Simulation summary

[HSEsol] InGaAl2S6 (R3) (remark: doubtful: it includes the strain energy of another functional's geometry): formation energy referenced to the R3c phases of GaAlS3 and InAlS3 = 4.810 meV per atom
[r2SCAN+D3(BJ)] WMo3S8 (#8), two-dimensional structure, 1-layer (remark: doubtful): hole eff. mass (directional harmonic avg.) = 2.797 m₀
[revPBE+D3(BJ)] antifluorite Na2Te(110) surface, 12.9 Å thick film: conduction band minimum below the vacuum level = 2.43 eV
[LAK] ScCu2N2I (#187): density of states within about 0.4 eV of the Fermi energy = 0.741 states/eV per atom
[PBEsol] SnGe5Si2 (#156), arsenic substituting for tin (As_Sn), substituted fraction x = 1/4: density of states within about 0.4 eV of the Fermi energy = 0.166 states/eV per atom
[PBE+D3] In2SeS (#164), two-dimensional structure, number of layers: 2: conduction band minimum below the vacuum level = 4.64 eV
[vdW-DF] CdZn2S2Se (P3m1), (11-20) surface, 3.9 Å film (remark: doubtful: it includes the strain energy of another functional's geometry): surface energy per unit area = 0.33 J m-2
[PBE+D3(BJ)] Mo2SSeTe2 (#156), bismuth substituting for tellurium (Bi_Te) (site 1 of 2), substituted fraction x = 1/8: lattice parameter a = 3.367 Å, c lattice constant = 12.88 Å, doped-site bond distance d_avg, averaged over the 3 nearest neighbours = 2.880 Å, ΔV/V (per-atom volumes) = 0.237 %
[PBE] bcc Fe (#229): mean atomic volume = 11.3 Å³/atom; vs lab value: volume 11.76 Å³/atom (298 K, diffraction)
[PBEsol] Hf3C2N (I4/mmm), neutral C vacancy, 30-atom cell: mean radial displacement of the defect's first coordination shell (positive outward) = 0.078 Å, maximum host-atom displacement = 0.106 Å
[PBEsol] BiRuO3 (#161), neutral bismuth on the ruthenium site (Bi_Ru), simulation box of 30 atoms: mean radial displacement of the defect's first coordination shell (positive outward) = 0.184 Å, maximum host-atom displacement = 0.421 Å
[PBEsol] Y3Al2InN6 (#157), neutral vacancy on the nitrogen sublattice (V_N) (next to 1 In and 3 Y), simulation box of 36 atoms (remark: doubtful: the moment doesn't fit the electron count, so bands are partly filled on this k-mesh): calculated widest band gap in the vicinity of the Fermi level = 0.745 eV, calculated E_LUMO − E_HOMO = 0.000 eV